{"compound": "Sc5InN6 (100) surface", "space_group": "C2/m, no. 12", "system": "d_slab = 6.8 Å", "method": "PBE", "average nearest-neighbour interatomic distance [Å]": 2.229, "distance between the top and bottom atomic planes of the slab [Å]": 4.637, "shortest interatomic distance [Å]": 2.204}
{"compound": "cuprous sulfate", "space_group": "Fddd, no. 70", "system": "neutral point defect S_Cu, periodic cell with 28 atoms", "method": "r²SCAN+rVV10", "net magnetic moment of the simulation cell (spin only) [Bohr magnetons]": 1, "largest single-site spin moment (m_max) [Bohr magnetons]": 0.397}
{"compound": "Co6Cu (11-20) surface", "space_group": "R-3m, no. 166", "system": "d_slab = 4.9 Å", "method": "PBEsol", "work function [eV]": 4.52}
{"compound": "Hf3NbN4", "space_group": "C2/m", "system": "Na substituting for Hf (site 2 of 2), 8.33% Na", "method": "PBEsol", "cell parameter a [Å]": 10.44, "b [Å]": 3.148, "c-axis lattice parameter [Å]": 5.513, "average nearest-neighbor distance at the 6-coordinate dopant site [Å]": 2.299, "relative change in volume per atom [%]": 0.032}
{"compound": "CaGa4O7", "space_group": "C2/c, no. 15", "system": "neutral point defect v_Ga (site 1 of 2), 24-atom supercell, referenced to the pure elements", "method": "LAK", "remark": "doubtful: it includes the strain energy of another functional's geometry", "E_f [eV]": 10.19}
{"compound": "ScSbSTe2", "space_group": "R3m", "system": "sheet, 2 layers", "method": "PBEsol", "remark": "doubtful", "work function [eV]": 3.26}
{"compound": "TaNbP2", "space_group": "P1", "method": "mBJ", "calculated energy gap between occupied and unoccupied states [eV]": 0.000}
{"compound": "gallium(III) phosphide", "system": "(11-20) surface slab, ca. 8 Å thick, outermost phosphorus exchanged for antimony", "method": "r²SCAN+rVV10", "EA [eV]": 3.74}
{"compound": "MgSnAs2", "system": "(11-20) film, about 9 Å thick (on the ordered crystal's own axes), with Sb for the outermost As", "method": "HSE06", "ionisation energy [eV]": 5.37}
{"compound": "ZrGeSi4N8", "space_group": "Pm, no. 6", "method": "GFN1-xTB (tight binding)", "V/N [Å^3/atom]": 12.0}
{"compound": "VCr3B3C", "space_group": "Amm2", "system": "(010) surface, 7.3 Å film", "method": "PBEsol", "remark": "doubtful", "average nearest-neighbour interatomic distance [Å]": 1.899, "distance between the top and bottom atomic planes of the slab [Å]": 5.963, "shortest interatomic distance [Å]": 1.587}
{"compound": "Ga2Al3Sb5 (11-20) surface", "space_group": "R3m, no. 160", "system": "d_slab = 6.6 Å", "method": "PBE", "average nearest-neighbour interatomic distance [Å]": 2.689, "distance between the top and bottom atomic planes of the slab [Å]": 4.935, "shortest interatomic distance [Å]": 2.674}
{"compound": "MnVO4", "space_group": "Cmmm, no. 65", "system": "point defect Pt_Mn, 1 out of 4", "method": "LDA", "remark": "doubtful", "net magnetic moment of the simulation cell (spin only) [Bohr magnetons]": 8.265}
{"compound": "FeCo2 (11-20) surface", "space_group": "P-3m1, no. 164", "system": "d_slab = 3.7 Å", "method": "PBEsol", "work function [eV]": 4.32}
{"compound": "Ta3NbO10", "space_group": "Pm, no. 6", "system": "neutral point defect v_O (site 3 of 10), periodic cell with 28 atoms", "method": "PBEsol0", "calculated largest spacing between adjacent energy levels near the Fermi level [eV]": 3.491, "calculated energy gap between occupied and unoccupied states [eV]": 1.294}
{"compound": "MnHgSeTe", "space_group": "P3m1", "method": "HSE06", "remark": "not the ground state", "magnetic moment [Bohr magnetons per atom]": 1.25}
{"compound": "tetragonal hafnium dioxide (100) surface", "system": "d_slab = 8.9 Å", "method": "HSE06@PBE", "calculated direct gap E_g,dir [eV]": 4.962, "experiment": "bulk HfO2 (monoclinic, P21/c): smallest direct gap = 5.61 eV (powder, 300 K, diffuse reflectance)"}
{"compound": "In2GaAlS6", "space_group": "R3", "system": "Sn substituting for In (site 1 of 2), 1 in 6", "method": "BLYP", "remark": "doubtful", "net magnetic moment of the simulation cell (spin only) [Bohr magnetons]": 0.241, "largest single-site spin moment (m_max) [Bohr magnetons]": 0.049}
{"compound": "Bi2SSeTe", "space_group": "R3m", "system": "sheet, 1 layer", "method": "HSE06@PBE", "remark": "doubtful", "EA [eV]": 4.77}
{"compound": "SrSnP", "system": "(100) film, about 9 Å thick (on the ordered crystal's own axes), with Cd for the outermost Sn", "method": "PBE+D3(BJ)", "work function [eV]": 3.64}
{"compound": "L10 PdAu", "method": "PBE", "remark": "doubtful", "electronic DOS in a window of about ±0.4 eV centered on the Fermi energy [states/eV per atom]": 0.742}
{"compound": "half-Heusler TiPtGe", "space_group": "F-43m, no. 216", "system": "point defect Ir_Pt, 1 out of 8", "method": "PBE", "cell parameter a [Å]": 5.985, "average nearest-neighbor distance at the 8-coordinate dopant site [Å]": 2.565, "relative change in volume per atom [%]": -0.087}
{"compound": "tetragonal silicon(IV) sulfide (110) surface", "space_group": "I-42d, no. 122", "system": "d_slab = 7.8 Å", "method": "PBE", "calculated direct gap E_g,dir [eV]": 2.345}
{"compound": "Ge2BiSbTe5", "space_group": "Cm, no. 8", "method": "LDA", "remark": "doubtful: it includes the strain energy of another functional's geometry", "E_f [eV/atom]": -0.03}